Computed values

- GeSe2 [I-42d], at 6 GPa: mBJ calculated band gap 1.49 eV; vs observed: GeSe2 (P21/c) at ambient pressure: band gap 2.74 eV (at an unstated temperature)
- MoNbS6W [P3m1, no. 156]: r²SCAN calculated band gap 0.00 eV